Simulation summary

* rhombohedral TaSe2 (tantalum diselenide) in R-3m, rhombohedral: r2SCAN-L density of states within about 0.4 eV of the Fermi level 0.491 states/eV per atom
* trigonal Zn2CrWN4 in P3m1, trigonal, SL with (m, n) = (1, 1): r2SCAN+rVV10 density of states within about 0.4 eV of the Fermi level 0.117 states/eV per atom
* tetragonal MoPdNi2Ge2 in P4mm, tetragonal: hybrid DFT (HSE06) (remark: doubtful: it includes the strain energy of another functional's geometry) formation energy -0.28 eV per atom
* AlInSe2 in P4/mmm, 1 + 1 superlattice: MACE-MPA-0 (machine-learned potential) volume 23.5 Å³ per atom
* A15 Nb3In: SevenNet-0 (machine-learned potential) volume 19.0 Å³ per atom [experiment: volume 18.64 Å³/atom (diffraction)]
* NiAs-type scandium monotelluride: optPBE-vdW density of states within about 0.4 eV of the Fermi level 0.871 states/eV per atom
* Al2Si2SbP in Pm, 1 + 1 superlattice: DFT (PBEsol) volume 23.0 Å³ per atom
* trigonal AgInSeS in P3m1, trigonal, SL with (m, n) = (3, 3): DFT (PBEsol) formation energy -0.35 eV per atom
* trigonal Sc3Bi2Te in P-3m1, trigonal: r2SCAN+SOC (remark: doubtful: it includes the strain energy of another functional's geometry) formation energy -0.99 eV per atom
* scheelite-type CaMoO4 in I41/a: DD-r2SCANH theoretical band gap 5.89 eV [experiment: band gap 3.87 eV (powder, optical band gap)]
* orthorhombic InAu2Sb in Amm2, orthorhombic: hybrid DFT (HSE06) density of states within about 0.4 eV of the Fermi level 0.335 states/eV per atom
* tetragonal NbPt3 in I4/mmm, tetragonal: DFT (PBEsol) volume 15.4 Å³ per atom [experiment: NbPt3 (P21/m): volume 15.35 Å³/atom (diffraction)]
* SrCoPdGa in P21/m, 2 + 2 superlattice: PBEsol+DMFT largest lasting moment of a d shell in the paramagnet 0.878 μB, largest instantaneous moment of a d shell 1.558 μB, mass enhancement of the quasiparticles 2.462
* ordered InSe0.5S0.5, 2D form, parallel-stacked bilayer, S on top of Se: HSE06@PBE (remark: doubtful) electron affinity 4.11 eV
* monoclinic CuPtCo2O4 in P2/m, monoclinic, SL with (m, n) = (1, 1): SCAN density of states within about 0.4 eV of the Fermi level 0.208 states/eV per atom
* cubic Nb6InSn in Pm-3, cubic, SL with (m, n) = (1, 1): DFT (r2SCAN) (remark: doubtful: the average over energy may be far from the value at the Fermi level itself, and can even change the other way) density of states within about 0.4 eV of the Fermi level 1.179 states/eV per atom